Simulation summary

| Compound | Symmetry | experiment | Functional | Cell volume per atom [Å3/atom] |
|---|---|---|---|---|
| Ce4Sb3 | No. 220 | - | r²SCAN | 31.9 |
| AsInSe | No. 55 | - | r2SCAN+rVV10 | 27.0 |
| CoCs2O3 | No. 63 | - | r2SCAN+U | 22.4 |
| Bi2OSe2 | P4/nmm | - | r2SCAN+rVV10 | 23.9 |
| CsSe2Tl3 | No. 12 | - | r²SCAN | 36.5 |
| HfO3Pb | No. 55 | volume = 14.12 Å³/atom (diffraction) | HSE06 | 14.2 |
| Ag8Zn16B8O31Te | Cm | - | r2SCANh | 10.7 |
| Cd2PmSn | No. 123 | - | r2SCAN+rVV10 | 24.4 |